* SrCaTiSnO<sub>6</sub> [I-4, tetragonal]: PBEsol formation energy -2.76 eV atom⁻¹
* InGa<sub>5</sub>Te<sub>6</sub> [Cm, monoclinic]: r2SCAN+D3(BJ) formation energy -0.41 eV atom⁻¹
* AlInI6O18 [P3]: PBE (remark: doubtful) formation energy -0.74 eV atom⁻¹
* Ge2BiSbTe5 [Cm]: PET-MAD-S 1.6 (machine-learned potential) formation energy -0.08 eV atom⁻¹
* Sb4SSeTe4 [Cm], sheet, 1 layer: PET-MAD-S 1.6+D3(BJ) (machine-learned potential) formation energy -0.11 eV atom⁻¹
* Mg<sub>2</sub>PtSi [P6<sub>3</sub>/mmc, hexagonal]: PBE (remark: doubtful: it includes the strain energy of another functional's geometry) formation energy -0.53 eV atom⁻¹
* Ti<sub>4</sub>CN<sub>3</sub> [P4/mmm, tetragonal]: LDA (remark: doubtful: it includes the strain energy of another functional's geometry) formation energy -2.06 eV atom⁻¹
* Pt<sub>2</sub>Bi<sub>3</sub>Sb [R-3, rhombohedral]: optB88-vdW (remark: doubtful: it includes the strain energy of another functional's geometry) formation energy -0.25 eV atom⁻¹
* WSeTe [R3m]: LDA formation energy -0.32 eV atom⁻¹
* heazlewoodite (Ni<sub>3</sub>S<sub>2</sub>): PBE (remark: doubtful: it includes the strain energy of another functional's geometry) formation energy -0.38 eV atom⁻¹ [observed: formation enthalpy -216 kJ/mol (298.15 K, high-temperature oxide-melt solution calorimetry)]
* Ge<sub>5</sub>Si [Imm2, orthorhombic]: PET-MAD-S 1.6 (machine-learned potential) formation energy 0.00 eV atom⁻¹
* ordered Sc<sub>0.8</sub>In<sub>0.2</sub>N [Immm, orthorhombic]: LDA (remark: doubtful: it includes the strain energy of another functional's geometry) formation energy -1.82 eV atom⁻¹
* Cu3Au-type TaIr<sub>3</sub>: r²SCAN (remark: doubtful: it includes the strain energy of another functional's geometry) formation energy -0.74 eV atom⁻¹
* CsRbZn2Br6 [P-6m2]: MS2 (remark: doubtful: it includes the strain energy of another functional's geometry) formation energy -1.34 eV atom⁻¹
* ordered Ge<sub>0.4</sub>Si<sub>0.6</sub> [Cm, monoclinic]: PBE formation energy 0.02 eV atom⁻¹
* Ti<sub>5</sub>VC<sub>6</sub> [C2/m, monoclinic]: PBEsol formation energy -0.86 eV atom⁻¹
* PtAu [P4/mmm, tetragonal]: PBEsol formation energy 0.03 eV atom⁻¹
* Ti<sub>3</sub>Cr<sub>2</sub>N<sub>5</sub> [C2/m, monoclinic]: LDA (remark: doubtful: it includes the strain energy of another functional's geometry) formation energy -1.85 eV atom⁻¹
* orthorhombic RuB<sub>2</sub>: r²SCAN formation energy -0.31 eV atom⁻¹
* ordered GaSe<sub>0.875</sub>S<sub>0.125</sub> [P3m1, trigonal]: vdW-DF-cx (remark: doubtful: it includes the strain energy of another functional's geometry) formation energy -0.57 eV atom⁻¹
* delta-WN: PBEsol formation energy -0.30 eV atom⁻¹ [observed: formation enthalpy -24.5 kJ/mol (δ, WC-type, 298 K)]
* ordered Hf<sub>0.5</sub>Ti<sub>0.5</sub>Si<sub>2</sub> [Amm2, orthorhombic]: vdW-DF (remark: doubtful: it includes the strain energy of another functional's geometry) formation energy -0.37 eV atom⁻¹
* ZrTiN2 [P-6m2]: PBEsol formation energy -2.04 eV atom⁻¹
* NiAg<sub>3</sub> [Pm-3m, cubic]: PBE formation energy 0.18 eV atom⁻¹
* Ta<sub>2</sub>PbSiGe<sub>4</sub> [P-42m, tetragonal]: r²SCAN formation energy 0.65 eV atom⁻¹
* MoSeTe [Cm, monoclinic], isolated sheet, 1L: LDA (remark: doubtful: it includes the strain energy of another functional's geometry) formation energy -0.43 eV atom⁻¹
* In<sub>2</sub>GaTe<sub>2</sub>S<sub>2</sub> [Pm, monoclinic]: PET-OMat-S (machine-learned potential) formation energy -0.34 eV atom⁻¹
* MgScAlO<sub>4</sub> [R3m, rhombohedral]: r²SCAN formation energy -3.38 eV atom⁻¹
* ZrO<sub>2</sub> [P4<sub>2</sub>/nmc, tetragonal]: PBE (remark: doubtful: it includes the strain energy of another functional's geometry) formation energy -3.41 eV atom⁻¹ [observed: ZrO2 (monoclinic, P21/c): formation enthalpy -1100.6 kJ/mol, or -3.8023 eV/atom (298 K)]
* Ba3Pb2Ge7 [C2/m]: LDA (remark: doubtful: it includes the strain energy of another functional's geometry) formation energy -0.28 eV atom⁻¹
* PbCdTe2 [R-3m]: PBEsol formation energy -0.30 eV atom⁻¹
* Si<sub>3</sub>AsP<sub>2</sub>, isolated sheet: PET-OMAD-S (machine-learned potential) formation energy -0.10 eV atom⁻¹